Simulation summary

IrAgCu3 (Cm, no. 8), +2.4% biaxial strain in the (001) plane by r2SCAN+rVV10 → density of states within about 0.2 eV of the Fermi energy 0.549 states/eV per atom
TiTaW6 (Amm2, no. 38) by LDA (VWN) → density of states within about 0.2 eV of the Fermi energy 0.569 states/eV per atom
LaFeGa5 (P4/mmm, no. 123) by r2SCAN+rVV10 (remark: not the ground state; doubtful) → density of states within about 0.2 eV of the Fermi energy 0.471 states/eV per atom
Mg2ZrCu (P4/mmm) by HSE12 → density of states within about 0.2 eV of the Fermi energy 0.578 states/eV per atom, mean magnitude of the group velocity on the Fermi surface 6.006 10⁵ m/s
Ba3ZnO (Pm-3m, no. 221) by AM05 → density of states within about 0.2 eV of the Fermi energy 1.018 states/eV per atom
Ca2YCu3 (P4/mmm, no. 123) by revTPSS → density of states within about 0.2 eV of the Fermi energy 0.721 states/eV per atom
InGa2N2As (Imm2, no. 44), +1.5% biaxial strain in the (001) plane, other dimensions held by MS-PBEl → density of states within about 0.2 eV of the Fermi energy 0.139 states/eV per atom, ΔE vs. the undeformed cell 5.287 meV per atom, ⟨σ∥⟩ (tension positive) 3.243 GPa
CaMn2As2 (P-3m1, no. 164), +1% biaxial strain in the (0001) plane by PBEsol (remark: not the ground state) → density of states within about 0.2 eV of the Fermi energy 0.694 states/eV per atom, spin polarization ratio near the Fermi energy 2.31 %, largest local spin magnetic moment μ_spin 2.266 μB, ΔE vs. the undeformed cell 1.859 meV per atom, ⟨σ∥⟩ (tension positive) 1.493 GPa
LiZnGe (F-43m) by rev-vdW-DF2 → density of states within about 0.2 eV of the Fermi energy 0.385 states/eV per atom, mean magnitude of the group velocity on the Fermi surface 10.41 10⁵ m/s
Cu2SnS3 (Imm2, no. 44), at 6 GPa by r2SCAN+SOC → density of states within about 0.2 eV of the Fermi energy 0.028 states/eV per atom
VRhZn (P4/nmm), -2% biaxial strain in the (001) plane by PBEsol (remark: doubtful: the average over energy may be far from the value at the Fermi level itself, and can even change the other way) → density of states within about 0.2 eV of the Fermi energy 0.656 states/eV per atom
Mn2AlB2 MAB phase (Cmmm, no. 65), -1% uniaxial strain along [100] by r2SCAN → density of states within about 0.2 eV of the Fermi energy 0.313 states/eV per atom, spin polarization ratio near the Fermi energy 69.24 %, largest local spin magnetic moment μ_spin 0.540 μB, ΔE vs. the undeformed cell 1.021 meV per atom, axial stress under uniaxial loading (tensile positive) -3.791 GPa; vs experiment: unstrained Mn2AlB2 (Cmmm): ordered moment = 0.71 μB (for Mn, at 1.6 K, by neutron diffraction)
Zr2TiGa (P4/mmm, no. 123) by HSE06 → density of states within about 0.2 eV of the Fermi energy 0.630 states/eV per atom, mean magnitude of the group velocity on the Fermi surface 3.850 10⁵ m/s
L12 TiAl3, +1% biaxial strain in the (001) plane, other dimensions held by LDA → density of states within about 0.2 eV of the Fermi energy 0.610 states/eV per atom, mean magnitude of the group velocity on the Fermi surface 5.100 10⁵ m/s
VS2 (R-3m, no. 166), +0.8% biaxial strain in the (0001) plane by HSE06+D3(BJ) → density of states within about 0.2 eV of the Fermi energy 0.058 states/eV per atom, spin polarization ratio near the Fermi energy -99.91 %, largest local spin magnetic moment μ_spin 1.083 μB, ΔE vs. the undeformed cell 19.30 meV per atom, ⟨σ∥⟩ (tension positive) -5.817 GPa
RhPd (P-6m2, no. 187), on the lattice of PtPd by PBEsol → density of states within about 0.2 eV of the Fermi energy 2.058 states/eV per atom, mean magnitude of the group velocity on the Fermi surface 2.615 10⁵ m/s, spin polarization ratio near the Fermi energy -4.54 %, largest local spin magnetic moment μ_spin 0.438 μB, isotropically averaged Drude plasma energy 6.125 eV, ωp (basal plane) 6.371 eV
TiV4AlC2 (P-6m2, no. 187) by TM → density of states within about 0.2 eV of the Fermi energy 0.901 states/eV per atom
La2PtPdP2 (P-6m2, no. 187), +2% biaxial strain in the (0001) plane by BLYP → density of states within about 0.2 eV of the Fermi energy 0.223 states/eV per atom, ΔE vs. the undeformed cell 10.18 meV per atom, ⟨σ∥⟩ (tension positive) 3.686 GPa
KVF2Cl2 (P4/mmm, no. 123) by r2SCAN → density of states within about 0.2 eV of the Fermi energy 0.355 states/eV per atom, spin polarization ratio near the Fermi energy 100 %, largest local spin magnetic moment μ_spin 1.628 μB
TiWN2 (Pmmn) by WC → density of states within about 0.2 eV of the Fermi energy 0.191 states/eV per atom
MoCuAl (P4/nmm) by r2SCAN → density of states within about 0.2 eV of the Fermi energy 0.372 states/eV per atom, isotropically averaged Drude plasma energy 3.780 eV, ωp (basal plane) 4.366 eV, unscreened plasma frequency along c 2.177 eV, orientation-averaged ρλ product 16.76 10⁻¹⁶ Ω m², ρλ figure of merit for basal-plane transport 12.67 10⁻¹⁶ Ω m²
ordered Mg0.2Cd0.8O (I4/m, no. 87), +2% biaxial strain in the (100) plane by TM → density of states within about 0.2 eV of the Fermi energy 0.095 states/eV per atom
HfVGe2 (Imm2, no. 44) by HSE03 (remark: doubtful: it relaxed to a cell whose proportions differ from the given one's by over 8%) → density of states within about 0.2 eV of the Fermi energy 0.632 states/eV per atom, mean magnitude of the group velocity on the Fermi surface 2.666 10⁵ m/s
InAlBAs3 (P3m1, no. 156) by LDA+SOC → density of states within about 0.2 eV of the Fermi energy 0.045 states/eV per atom